DFT results

Compound & Space group & System & experiment & Method & Remark & V/N [Å^3/atom] \\
\hline
TaNb3C2Se4 & Cm & - & - & r2SCAN+D3(BJ) & - & 17.3 \\
TaRuCo & #194 & at 6 GPa & - & HSE & - & 13.2 \\
KZrF5 & Immm & -0.5% biaxial strain in the (001) plane & unstrained KZrF5 (P-1): volume = 13.64 Å³/atom (293 K, diffraction) & GGA-PBEsol & - & 20.1 \\
V2Mn & I4/mmm & -1.5% biaxial strain in the (110) plane & - & DFT-LDA & - & 11.5 \\
MgScGa & P63/mmc & - & - & HSE & - & 19.3 \\
SrPdO$_3$ & #63 & - & - & SevenNet-0+D3(BJ) (machine-learned potential) & doubtful: it relaxed to a cell whose proportions differ from the given one's by over 8% & 12.2 \\
gamma-trigermanium tetranitride & - & uniaxial strain ∥ [111]: +1.5% & - & PBEsol+D3(BJ) & - & 9.9 \\
B$_5$N$_4$P & #82 & uniaxial strain ∥ [001]: +0.8% & - & r²SCAN & - & 7.0 \\
Rb$_2$VCl$_3$F & #71 & - & - & r²SCAN & not the ground state & 25.2 \\
OsRuFe2P8 & C2/m & - & - & r²SCAN & - & 13.7 \\
TiAuIn$_2$ & #123 & uniaxial strain ∥ [001]: -3.6% & - & rev-vdW-DF2 & - & 19.2 \\
In4GaP2Sb3 & R3m & +2% biaxial strain in the (0001) plane & - & SevenNet-l3i5+D3(BJ) (machine-learned potential) & - & 30.5 \\
HgTlF$_6$ & #2 & - & - & rVV10 & - & 15.7 \\
NbW$_3$S$_8$ & #166 & - & - & rVV10 & - & 19.0 \\
Cd3Hg2SeTe4 & I-4m2 & - & - & SG4 & - & 33.2 \\
CaAg$_3$Ga$_2$ & #65 & - & - & r²SCAN & - & 19.5 \\
LaAg$_2$Al & #225 & - & - & optB88-vdW & - & 22.4 \\
GaAl$_3$P$_3$Sb & #8 & at 1 GPa & - & DFT-LDA & - & 21.6 \\
Al$_2$PAs & #166 & +0.8% equibiaxial strain in (0001) & - & r2SCAN-L & - & 17.2 \\
Ba$_3$Ga$_2$O$_6$ & #139 & - & - & GGA-PBEsol & - & 15.2 \\
Nb$_4$Mo$_3$Pt & #47 & +1.5% equibiaxial strain in (001) & - & GGA-PBEsol & - & 16.6 \\
InAl$_3$P$_2$SbAs & #38 & at 1.5 GPa & - & SG4 & - & 23.5 \\
BaCaAuP & F-43m & - & - & SCAN & - & 26.9 \\
Zn6STe5 & C222 & - & - & GGA-PBEsol & - & 26.3 \\
In5P4As & Imm2 & - & - & GGA-PBEsol & - & 25.9 \\
ThOHI & #166 & - & - & DFT-LDA & - & 18.8 \\
MgZr$_2$Si & #123 & - & - & GGA-PBEsol & - & 18.7 \\
TiZn2Sb & P4/mmm & - & - & HISS & - & 17.0 \\
ZrTeS$_4$ & #12 & - & - & HSE06+D3 & - & 24.1 \\
CuHgAs & #186 & - & - & DFT-LDA & - & 20.5 \\
RhCoP & #129 & - & - & PET-OMat-S (machine-learned potential) & - & 12.0 \\
CaAgP & P63/mmc & - & CaAgP (P-62m): volume = 19.93 Å³/atom (diffraction) & HSE & - & 21.0 \\